Compound  Space group  System  observed  Method  Remark  Result
monoclinic ZrSSe  P2₁/m  (100) plane strained biaxially by -1.5%  -  DD-r2SCANH  -  computed direct band gap 1.444 eV
rhombohedral TiHf₂S₆  R3̄  -  -  vdW-DF2  -  volume per atom 23.3 Å^3/atom
ZnMoO4  P2/c  +3% uniaxial strain along [001], other dimensions held  unstrained ZnMoO4 (P2/c): highest zone-centre phonon 878 cm⁻¹ (powder, FT-Raman)  r2SCAN  without LO-TO splitting  ω_max(Γ) 866 cm^-1
hexagonal AlAgY  P6̄2m  -  -  HSE06  -  electronic DOS in a window of about ±0.2 eV centered on the Fermi energy 0.474 states/eV per atom
tetragonal InSrK₂  P4/mmm  -  -  mBEEF  doubtful  Fermi-surface average of vF 2.980 10⁵ m/s
layered hexagonal MoMgN₂  -  at 6 GPa  -  PET-OMAD-S (machine-learned potential)  -  elastic modulus C44 198.6 GPa; Poisson's ratio from the Hill-averaged bulk and shear moduli 0.197; speed of sound (longitudinal, polycrystalline) 9.272 km s⁻¹; speed of sound (shear waves, polycrystal) 5.693 km s⁻¹; Debye temperature from elastic constants 887.9 K
In3Ga3S3TeSe2  P31m  -  -  HSE06+D3(BJ)  -  E_form -0.58 eV atom⁻¹
tetragonal RhRuCaAs₂  I4̄m2  -  -  r2SCAN  -  volume per atom 18.6 Å^3/atom
monoclinic CdAg₂GeS₃Se  Cm  -  -  HSE06  -  cell parameter a 8.098 Å; b lattice parameter 7.987 Å; c-axis lattice parameter 7.170 Å; mass density 4.972 g/cc; ⟨dNN⟩ 2.374 Å; angle between the a and c axes of the conventional cell 123.9 degrees
monoclinic Bi₂ScSbSe₂Te₄  Pm  -  -  HSE06+D3(BJ)  -  computed band-gap energy 0.93 eV
tetragonal ZrY₂O₃  I4/mmm  using the Y₂ZrN₃ cell parameters  -  MACE-MPA-0 (machine-learned potential)  without LO-TO splitting  ω_max(Γ) 335 cm^-1
Pb2MgSnSe4  P2/m  -  -  PBEsol  -  volume per atom 25.9 Å^3/atom
Li4AgCl5  R-3m  -  -  r2SCAN  -  E_form -1.78 eV atom⁻¹
MgRhZn  Amm2  +1% biaxial strain in the (100) plane  -  PET-OMAD-S (machine-learned potential)  -  lowest optical-branch frequency at the BZ center (negative for an imaginary mode) 75.17 cm^-1
trigonal NaCsPH  P3m1  -  -  r2SCAN  -  volume per atom 27.6 Å^3/atom
orthorhombic Tl₂Ba₂O₅  Ima2  (001) plane strained biaxially by -1.2%  unstrained Tl2Ba2O5 (Pnma): volume 18.17 Å³/atom (diffraction)  r2SCAN+SOC  -  volume per atom 18.0 Å^3/atom